First-principles data

HSE06 gives tetragonal CsReSe4 (I41/amd) a computed band gap of 1.1 eV. r2SCAN+D4 predicts that AgBaLaTeO6 (F-43m) has a ΔEf of -2.1 eV atom⁻¹. Measurements on Cs2AgBiBr6 (double perovskite, Fm-3m) find a band gap of 1.95 eV (single crystal, indirect). RPBE+D3 gives Cs2AgBiBr6 (I4/mmm) a computed band gap of 1.3 eV. As measured, HgSe (α, F-43m) has a formation enthalpy of -57 kJ/mol (298.15 K, evaluated from vapour pressure, emf and solubility data). PBE predicts that wurtzite mercury(II) selenide has a ΔEf of -0.2 eV atom⁻¹. In experiments on Ba0.5Sr0.5TiO3 (alloy, Pm-3m), the optical gap is 3.05 eV (film, spin-coated at 5500 rpm on Si(100), annealed 850 C, reflectance Tauc plot). PBE predicts that monoclinic BST 50/50 (Cm) (+1.8% shear strain between [100] and [010]) has a computed band gap of 2.2 eV. BLYP gives Nb2O5 (Pmmn) a hole eff. mass (directional harmonic avg.) of 2.232 m0. PET-OMat-S+D3(BJ) (machine-learned potential) gives orthorhombic ordered AlP0.25As0.75 (Amm2) (+0.75% biaxial strain in the (001) plane) a total energy per atom referenced to zero strain of 0.841 meV atom⁻¹ and a mean in-plane normal stress in the tension-positive convention of 0.808 GPa. Experiment gives unstrained Sn (I41/amd) a volume of 27.06 Å³/atom (298 K, diffraction). PBEsol gives lonsdaleite-type elemental tin (-2% biaxial strain in the (11-20) plane) a V/N of 34 Å^3/atom. PBE predicts that hexagonal La3Fe13B2 (P6/mmm) has a net magnetic moment μ of 1.4 μB per atom. PBE predicts that monoclinic Au3InSn (P2/m) has a density of states within about 0.2 eV of the Fermi energy of 0.296 states/eV per atom. Experimentally, BaTiO3 (Amm2) has a volume of 12.87 Å³/atom (diffraction). SevenNet-l3i5+D3(BJ) (machine-learned potential) gives orthorhombic perovskite barium metatitanate a V/N of 13 Å^3/atom. PBE predicts that cubic MgZnSc4O8 (F-43m) has a computed band gap of 3.6 eV. Measurements on LuTaO4 (P2/c) find a volume of 11.92 Å³/atom (diffraction). PBE gives monoclinic lutetium orthotantalate (P2/c) a V/N of 13 Å^3/atom. PBEsol predicts that tetragonal InNaO (P4/mmm) (-0.5% biaxial strain in the (001) plane) has a V/N of 16 Å^3/atom. AM05 predicts that rhombohedral ordered Ge0.25Sn0.75O2 (R3m) has a ΔEf of -1.1 eV atom⁻¹. PBEsol gives orthorhombic ordered Hf0.5Ti0.5Si (Pmm2) a density of states within about 0.4 eV of the Fermi energy of 0.488 states/eV per atom. SevenNet-l3i5 (machine-learned potential) predicts that SrTi2HfO6 (R32) (remark: without LO-TO splitting) has a highest-frequency Γ mode without LO–TO splitting of 550 1/cm. PET-OMAD-S (machine-learned potential) gives In4GaAlP6 (P3m1) a V/N of 24 Å^3/atom. PBE predicts that monoclinic NbVO5 (Cc) has a lattice parameter a of 12.44 Å, a lattice parameter b of 4.841 Å, a c of 5.589 Å, a calculated density of 4.553 g/cm^3, a ⟨dNN⟩ of 1.785 Å and a lattice parameter β (conventional cell) of 103.9 degrees. PET-OMat-S (machine-learned potential) predicts that orthorhombic HFeSe2 (Pnnm) (+1.6% biaxial strain in the (001) plane) has a V/N of 14 Å^3/atom. Measurements on unstrained SrMnO3 (P63/mmc) find a volume of 11.64 Å³/atom (diffraction). PBEsol gives orthorhombic strontium manganese trioxide (C2221) (+1.5% biaxial strain in the (001) plane) (remark: not the ground state) a V/N of 12 Å^3/atom. r²SCAN predicts that an ultrathin sheet of ZrTiS2Se2 (+1% uniaxial strain along a shortest lattice vector) has a total energy per atom referenced to zero strain of 0.671 meV atom⁻¹ and a uniaxial stress as force per unit width (positive for tension) of 0.722 N/m. HSE06 gives AgInCl4 (C2/m) (+1.5% biaxial strain in the (100) plane, other dimensions held) a computed band gap of 2.6 eV. PBEsol predicts that hexagonal close-packed rhenium has a lowest q = 0 optical phonon frequency ν_opt (minus sign if imaginary) of 85.66 1/cm. PBEsol gives orthorhombic FeCoB2 (Pmn21) a lattice parameter a of 2.985 Å, a lattice parameter b of 5.215 Å, a c of 3.924 Å, a calculated density of 7.415 g/cm^3, a ⟨dNN⟩ of 1.952 Å and a d_min(Co–first shell) of 2.075 Å. When PdS2 (Pbca) is measured, a = 5.46, b = 5.541, c = 7.531 Å (diffraction, on the paper's own axes) and the density is 4.75 g/cm³. PBE+D3(BJ) predicts that orthorhombic palladium disulfide (Pbca) has a lattice parameter a of 5.536 Å, a lattice parameter b of 5.595 Å, a c of 7.020 Å, a calculated density of 5.210 g/cm^3, a ⟨dNN⟩ of 2.173 Å and a minimum pair distance r_min around Pd sites of 2.345 Å. PBEsol predicts that RuMoN2 (R-3m) has a lowest q = 0 optical phonon frequency ν_opt (minus sign if imaginary) of -107.6 1/cm. PBE predicts that hexagonal Mg3MnAl9Si5 (P-62m) has a lattice parameter a of 6.674 Å and a c of 7.859 Å. PBEsol predicts that orthorhombic ordered Ge0.5Si0.5O2 (Cmmm) (+2% biaxial strain in the (100) plane, other dimensions held) has a ⟨dNN⟩ of 1.825 Å, a d_min(Si–first shell) of 1.806 Å and a distance from Si to its farthest first-shell neighbor of 1.830 Å. In experiments on Pb (Fm-3m), the Poisson's ratio is 0.43 (approximate), the longitudinal speed of sound is 2160 m/s (293 K) and the transverse speed of sound is 0.69 km/s (298 K). In experiments on Pb (fcc, Fm-3m), the Debye temperature is 88 K. r²SCAN predicts that diamond-structure Pb (Fd-3m) has a C44 of 13.81 GPa, a ν_VRH of 0.355, a longitudinal sound velocity vl (polycrystalline) of 2.281 km s⁻¹, a transverse elastic wave velocity in the polycrystal of 1.081 km s⁻¹ and a θD^el of 104.5 K. PET-OMat-S (machine-learned potential) gives Heusler Ni2MnSi a ΔEf of -0.4 eV atom⁻¹. GFN1-xTB (tight binding) predicts that orthorhombic Si3Ge2Sn (Imm2) (-2.4% uniaxial strain along [100], other dimensions held) has a total energy per atom referenced to zero strain of 5.651 meV atom⁻¹ and a uniaxial stress (+ tensile, − compressive) of -3.146 GPa.